Simulation summary

formula; symmetry; system; experiment; functional; remark; result
(11-20)-oriented ordered AlP0.5As0.5 surface; P3m1; film 9.9 angstroms in thickness; -; DFT (PBE); -; E_vac − E_VBM 5.56 eV
(100)-oriented MoNb2W2 surface; C2/m; film 19.7 angstroms in thickness; -; DFT (PBE); -; surface energy γ 3.33 J m-2
BiSbSTe2; R3m; sheet, 1 layer; -; hybrid DFT (HSE06); doubtful: the step to a band edge, which was taken from another method's bands, may not hold here; computed E_g 1.72 eV
Ag3AsCa3Sb2; P-62m; -; -; PET-OMAD-S+D3(BJ) (machine-learned potential); -; "elastic constant C44 46.02 GPa; highest Γ-point phonon frequency of the simulation cell 239.1 cm⁻¹"
zinc-blende GaP; F-43m; S substituting for P, 1 in 16; -; DFT (PBE); -; "a-axis length 5.530 angstrom; average distance from the dopant site to its 4 nearest neighbors 2.478 angstrom; volume change per atom 1.077 %"
LuF3; P-3m1; (10-10) surface, 13.2 Å film; -; DFT (PBEsol); -; E_vac − E_VBM 9.04 eV
zinc telluride; F-43m; In atom occupying a Zn lattice site, site fraction 1/16; undoped ZnTe (cubic, F-43m): band gap = 2.26 eV (300 K); DFT (PBEsol); -; "computed largest gap near E_F 0.766 eV; computed highest occupied to lowest unoccupied eigenvalue gap 0.000 eV"
(11-20)-oriented WC-type molybdenum monophosphide surface; -; film 8.0 angstroms in thickness; -; DFT (PBEsol); -; work function Φ 4.56 eV
cotunnite lead difluoride; -; -; formation enthalpy = -664 kJ/mol, or -2.294 eV/atom (orthorhombic); DFT (PBE); -; formation energy per atom -2.36 eV/atom
(010)-oriented C5Hf2Ta3 surface; Immm; film 9.0 angstroms in thickness; -; WC; -; density of states within about 0.2 eV of the Fermi energy 0.213 states/eV per atom
InTe; P63/mmc; -; InTe (Fm-3m): volume = 29.22 Å³/atom (diffraction); PBE+D3(BJ); -; average volume per atom 35.0 Å3/atom
(11-20)-oriented As2GaIn2Sb surface; P3m1; film 4.3 angstroms in thickness; -; DFT (PBEsol); -; "nearest-neighbor distance averaged over all atoms 2.544 angstrom; distance between the top and bottom atomic planes of the slab 3.205 angstrom; shortest interatomic contact 2.419 angstrom"
ScNbB2; Pmn21; -; -; DFT (PBE); -; density of states within about 0.4 eV of the Fermi energy 0.550 states/eV per atom
Ag2InGaO4; P-6m2; N substituting for O (site 2 of 4), 12.5% N; -; PBE+D3(BJ); -; "net magnetic moment of the simulation cell (spin only) 0.986 Bohr magnetons; largest on-site spin moment 0.732 Bohr magnetons"
CdMgMo2O8; P2; -; -; hybrid DFT (HSE06); -; computed E_g 3.76 eV
ordered Hg0.5Zn0.5Se; P63mc; -; -; PET-OMAD-S (machine-learned potential); -; lowest optical phonon frequency at Γ (imaginary shown as negative) 23.57 cm⁻¹
NbTe4W; P-6m2; -; -; r2SCAN+rVV10; doubtful; density of states within about 0.4 eV of the Fermi energy 0.441 states/eV per atom
(001)-oriented bismuth disulfide surface; C2/m; film 4.4 angstroms in thickness; -; MACE-MPA-0 (machine-learned potential); -; surface energy γ 0.10 J m-2
ordered HfTe0.5Se1.5; P-3m1; -; -; rev-vdW-DF2; -; density of states within about 0.4 eV of the Fermi energy 0.131 states/eV per atom
antimony(III) sulfide; -; two-dimensional crystal; -; HSE06@PBE; -; computed E_g 1.86 eV
(001)-oriented Cu2Pt surface; I4/mmm; film 19.6 angstroms in thickness; -; DFT (LDA); -; density of states within about 0.2 eV of the Fermi energy 0.401 states/eV per atom
CSeZr2; R-3m; neutral C monovacancy, pure-element reservoirs, 28-atom supercell; -; PET-OMat-S (machine-learned potential); -; energy of formation 2.77 eV
Cd2SSe3Zn2; Fmm2; -; -; PET-OMat-S (machine-learned potential); -; "Hill-averaged shear modulus G_H 21.36 GPa; E_Hill 56.31 GPa; highest Γ-point phonon frequency of the simulation cell 261.5 cm⁻¹; alloy formation enthalpy from the P-4m2 parent compounds CdZnS2 and CdZnSe2 3.692 meV atom⁻¹; Poisson's ratio (Hill) 0.318; longitudinal acoustic velocity (polycrystalline average) 3.984 km/s"
CoNiSi4; P4/mmm; -; -; WC; -; density of states within about 0.2 eV of the Fermi energy 0.184 states/eV per atom